Simulation summary

monoclinic HfO2 (space group P21/c), -2% biaxial strain in the (001) plane by PW91 -> CBM effective mass 1.54 mₑ
ordered Hf0.5Ti0.5O2 (space group P2_1/c, #14) by DFT (PBE) -> density 6.887 g cm⁻³, average distance from each atom to its closest neighbor 1.986 angstrom, cell parameter a 5.651 angstrom, lattice parameter b 4.768 angstrom, c-axis lattice parameter 5.667 angstrom, conventional unit-cell parameter β 113.5 °; vs measured: Hf0.5Ti0.5O2 (Pbcn): density = 7.21 g/cm³
WRu3O8 (space group Pmmm), -0.5% biaxial strain in the (001) plane by TPSS -> density of electronic states g(E) within roughly 0.4 eV on either side of the Fermi level 0.710 states/eV per atom
Cu3PS4 (space group Pc, #7) by WC (remark: doubtful: it includes the strain energy of another functional's geometry) -> formation energy per atom -0.19 eV/atom
Hf3S4Se4Ti (space group P3m1, #156) by PET-MAD-S 1.6+D3(BJ) (machine-learned potential) -> bulk elastic modulus 29 GPa
ordered Ta0.5Nb0.5C (space group P-6, #174) by PET-OMat-S (machine-learned potential) (remark: without LO-TO splitting) -> highest optical phonon frequency at Γ 759 cm-1
BiGeScTe4 (space group I-4m2, #119), +3% axial strain in the [001] direction by r2SCAN meta-GGA -> average transverse strain -0.228 %
TaB2 (tantalum boride) (space group P6_3/mmc, #194), lattice fixed to that of WB2 by DFT (PBEsol) -> density of electronic states g(E) within roughly 0.4 eV on either side of the Fermi level 0.103 states/eV per atom
W2MoSi6 (tungsten molybdenum silicide) (space group C222, #21), (100) in-plane biaxial strain of +2.4% by DFT (PBE) -> volume 14.1 A^3/atom
ZrPtS4 (zirconium platinum sulfide) (space group P2/m, #10) by HSE06 hybrid DFT -> theoretical smallest valence-to-conduction band gap at the same k-point 1.673 eV
Ba2ZrTiO6 (barium zirconium titanium oxide) (space group P4mm, #99), at 6 gigapascals by B3LYP -> theoretical band gap Eg 4.32 eV; vs measured: Ba2ZrTiO6 (alloy, Pm-3m) at ambient pressure: band gap = 3.3 eV (diffuse reflectance)
Hf2V2Si3Ge (space group Pm) by DFT (PBEsol) -> density of electronic states g(E) within roughly 0.2 eV on either side of the Fermi level 0.556 states/eV per atom
Te2MoO9 (space group P-3m1), at 3 GPa by DFT (PBEsol) -> cell parameter a 5.324 angstrom, c-axis lattice parameter 6.516 angstrom, density 5.139 g cm⁻³, average distance from each atom to its closest neighbor 1.878 angstrom, d_min(O–first shell) 1.875 angstrom, longest center-to-vertex distance in the O coordination polyhedron 1.889 angstrom
Al3Ta3C4 (aluminum tantalum carbide) (space group P-3m1, #164), at 5 gigapascals by DFT (PBE) -> density of electronic states g(E) within roughly 0.2 eV on either side of the Fermi level 0.627 states/eV per atom
Zr2Se3S (space group Cm) by PBE+D3(BJ) -> volume 23.6 A^3/atom
Al3As2P (space group P3m1, #156), (0001) in-plane biaxial strain of +0.5% by r2SCAN meta-GGA -> energy relative to the unstrained structure 0.584 meV/atom, direction-averaged in-plane stress σip (positive for tension) 0.895 GPa
CGe (space group Pm, #6), +2% [100] uniaxial strain, lateral dimensions fixed by r2SCAN meta-GGA -> density of electronic states g(E) within roughly 0.4 eV on either side of the Fermi level 0.210 states/eV per atom, energy relative to the unstrained structure 3.397 meV/atom, axial stress under uniaxial loading (tensile positive) 4.460 GPa
TaW3Mo2N6 (tantalum tungsten molybdenum nitride) (space group P3m1, #156), (0001) in-plane biaxial strain of +0.8% by DFT (PBEsol) -> volume 10.3 A^3/atom
NaBiZr2O6 (space group Pmm2) by DFT (PBEsol) -> volume 14.1 A^3/atom
ordered WS0.5Se1.5 (space group Pmn2_1, #31) by r2SCAN meta-GGA -> harmonic mean of the directional hole effective masses 0.750 mₑ
K2TlScBr6 (space group Fm-3m), at 2 GPa by DFT (PBEsol) -> harmonic mean of the directional hole effective masses 0.497 mₑ
Hf3Zr3N4O6 (space group Cm) by r2SCAN meta-GGA -> d_min(Hf–first shell) 1.982 angstrom, longest center-to-vertex distance in the Hf coordination polyhedron 2.299 angstrom
VW2NbS8 (vanadium tungsten niobium sulfide) (space group Pmm2, #25) by r2SCAN+rVV10 (remark: doubtful) -> largest single-site spin moment (m_max) 1.166 μ_B
RuGe (ruthenium germanide) (space group P6_3/mmc, #194), wurtzite starting geometry by DFT (PBE) -> formation energy per atom 0.25 eV/atom